{"compound": "alpha-lithium oxide", "system": "boron at the lithium position (B_Li), 1 in 32", "method": "PBE0", "calculated max. energy gap near E_F [eV]": 5.763, "calculated gap between the highest occupied and lowest unoccupied levels [eV]": 5.763, "expt.": "undoped Li2O (Fm-3m): band gap = 8.0 eV (single crystal)"}
{"compound": "trigonal Ba5Ta4O15", "space_group": "No. 164", "method": "AM05", "calculated max. energy gap near E_F [eV]": 3.027, "calculated gap between the highest occupied and lowest unoccupied levels [eV]": 3.027, "expt.": "band gap = 4.5 eV (powder, diffuse reflectance)"}
{"compound": "monoclinic TlIn4I5", "space_group": "No. 12", "system": "neutral indium vacancy (V_In) (site 2 of 2), 30-atom cell", "method": "LDA", "calculated max. energy gap near E_F [eV]": 1.089, "calculated gap between the highest occupied and lowest unoccupied levels [eV]": 0.000}
{"compound": "alpha-SrCN2", "space_group": "Pnma", "system": "As substituting for N (site 1 of 2), 1 in 16", "method": "r²SCAN", "calculated max. energy gap near E_F [eV]": 3.279, "calculated gap between the highest occupied and lowest unoccupied levels [eV]": 3.279}